First-principles data

In the lab, V3Si (Pm-3n) shows a volume of 13.15 Å³/atom (diffraction). We ran r2SCAN on A15 V3Si (Pm-3n) and found that its volume is 12.8 Å^3/atom.

When rhombohedral ScZrP2 (R-3m) is calculated with SG4, the volume is 17.9 Å^3/atom.

When tetragonal Zr4Co3Ga (P4/mmm) is calculated with MACE-MPA-0 (machine-learned potential), the volume is 17.0 Å^3/atom.

When MgTaPtAu (P4mm) (3 + 3 superlattice) is calculated with MACE-MPA-0 (machine-learned potential), the volume is 16.8 Å^3/atom.

When monoclinic K4ZnCdPbSn (Cm) is calculated with HSE06, the volume is 38.0 Å^3/atom.

When tetragonal SrCaPt4Sb4 (P4/nmm) (2 + 2 superlattice) is calculated with PET-MAD-S 1.6 (machine-learned potential), the volume is 23.0 Å^3/atom.

When tetragonal TiMnCo4Sn2 (P4/nmm) (2 + 2 superlattice) is calculated with PET-OMat-S (machine-learned potential), the volume is 13.8 Å^3/atom.

When tetragonal TiTaV2Ge2 (P4mm) is calculated with PBEsol, the volume is 14.9 Å^3/atom.

When tetragonal CrPt (P4/mmm) is calculated with TM, the volume is 13.3 Å^3/atom.

We ran HSE06 on ζ-Nb4C3 and found that its volume is 12.3 Å^3/atom.

We ran HSE06 on monoclinic ScInNb2O8 (P21) (2 + 2 superlattice) and found that its volume is 11.8 Å^3/atom.

When orthorhombic RbKAuP (Ama2) is calculated with r2SCAN, the volume is 29.8 Å^3/atom.

When trigonal Ag2Au (P-3m1) is calculated with PET-MAD-S 1.6 (machine-learned potential), the volume is 17.5 Å^3/atom.

When tetragonal Sr2Pt6BC (P4mm) (1 + 1 superlattice) is calculated with HSE06, the volume is 16.3 Å^3/atom.

We ran PBEsol on tetragonal Gd2VAsO8 (I-4m2) (1 + 1 superlattice) and found that its volume is 13.5 Å^3/atom.

When Pd3In (Pm-3m) is calculated with HSE06, the volume is 16.0 Å^3/atom.